First-principles data

rock-salt LiCl [Fm-3m] / BEEF-vdW / isotropic shear modulus: 21.3 GPa / isotropic Young's modulus: 52.5 GPa / isotropic Poisson's ratio: 0.230 / elastic constant C11: 52.7 GPa / elastic constant C12: 22.3 GPa / elastic constant C13: 22.3 GPa; vs observed: shear modulus = 20.04 GPa (rock salt, 300 K, Hill average of measured single-crystal constants, ultrasonic pulse), Young's modulus = 47.97 GPa (NaCl structure, polycrystal, 298 K, Voigt-Reuss-Hill average of single-crystal constants, from single-crystal elastic constants), Poisson's ratio = 0.248 (NaCl structure, polycrystal, 298 K, Voigt-Reuss-Hill average of single-crystal constants, from single-crystal elastic constants), C11 = 49.27 GPa (single crystal, 295 K), C12 = 23.1 GPa (single crystal, 300 K)
tetragonal dicalcium magnesium disilicate (Ca$_{2}$MgSi$_{2}$O$_{7}$) [P$\bar{4}$2$_{1}$m] / GGA-PBE / isotropic shear modulus: 31.9 GPa / isotropic Young's modulus: 85.0 GPa / isotropic Poisson's ratio: 0.333 / elastic constant C11: 137 GPa / elastic constant C12: 85.1 GPa / elastic constant C13: 45.1 GPa; vs observed: C11 = 175 GPa (295 K, piezoelectric resonance), C13 = 66 GPa (295 K, piezoelectric resonance)
CeNiC2 [Amm2] / r²SCAN / isotropic shear modulus: 85.6 GPa / isotropic Young's modulus: 213 GPa / isotropic Poisson's ratio: 0.247 / elastic constant C11: 194 GPa / elastic constant C12: 66.0 GPa / elastic constant C13: 77.7 GPa
fcc gold / BEEF-vdW / isotropic shear modulus: 17.4 GPa / isotropic Young's modulus: 49.7 GPa / isotropic Poisson's ratio: 0.428 / elastic constant C11: 128 GPa / elastic constant C12: 108 GPa / elastic constant C13: 108 GPa; vs observed: shear modulus = 28 GPa (fcc, 293 K), Young's modulus = 78 GPa (isotropic), Poisson's ratio = 0.42 (fcc, as drawn), C11 = 186 GPa (fcc), C12 = 162 GPa (cubic, 298 K)
cubic potassium manganese fluoride / r2SCAN0 / isotropic shear modulus: 33.8 GPa / isotropic Young's modulus: 87.9 GPa / isotropic Poisson's ratio: 0.302 / elastic constant C11: 138 GPa / elastic constant C12: 42.0 GPa / elastic constant C13: 42.0 GPa; vs observed: shear modulus = 30.96 GPa (perovskite, single crystal, 298 K, Hill average of single-crystal constants, ultrasonic pulse), Poisson's ratio = 0.294 (perovskite, single crystal, 298 K, Hill average of single-crystal constants, ultrasonic pulse), C11 = 115.3 GPa (perovskite, 293 K, sound velocity), C12 = 39.7 GPa (perovskite, 293 K, sound velocity)
cubic lutetium oxide (Lu$_{2}$O$_{3}$) [Ia$\bar{3}$] / r2SCAN+D3 / isotropic shear modulus: 75.0 GPa / isotropic Young's modulus: 196 GPa / isotropic Poisson's ratio: 0.304 / elastic constant C11: 251 GPa / elastic constant C12: 124 GPa / elastic constant C13: 124 GPa; vs observed: shear modulus = 69.31 GPa (Mn2O3 type, polycrystal, 293 K, 96% dense, resonance), Young's modulus = 204 GPa, Poisson's ratio = 0.287 (293 K)
palladium cobaltate delafossite / AM05 / isotropic shear modulus: 91.0 GPa / isotropic Young's modulus: 241 GPa / isotropic Poisson's ratio: 0.324 / elastic constant C11: 334 GPa / elastic constant C12: 134 GPa / elastic constant C13: 153 GPa
portlandite calcium hydroxide / AM05 / isotropic shear modulus: 18.3 GPa / isotropic Young's modulus: 45.8 GPa / isotropic Poisson's ratio: 0.247 / elastic constant C11: 102 GPa / elastic constant C12: 30.6 GPa / elastic constant C13: 6.0 GPa; vs observed: shear modulus = 20.9 GPa (single crystal, Brillouin scattering), Young's modulus = 51.4 GPa (single crystal, Brillouin scattering), Poisson's ratio = 0.23 (single crystal, Brillouin scattering), C11 = 102 GPa (portlandite, single crystal, Brillouin spectroscopy), C12 = 32 GPa (portlandite, single crystal, Brillouin spectroscopy), C13 = 8.9 GPa (single crystal, Brillouin scattering)